Computed values

ZrTiPd intermetallic (P4/nmm) (-1.6% equibiaxial strain in (001)) was studied in PBEsol, where its volume equals 17.4 Å³/atom.
SiH$_3$I (Pmn2$_1$) (at 1.5 gigapascals) was studied in rVV10, where its volume equals 16.9 Å³/atom. Experiment gives SiH3I (P21/c) at ambient pressure a volume of 19.59 Å³/atom (diffraction).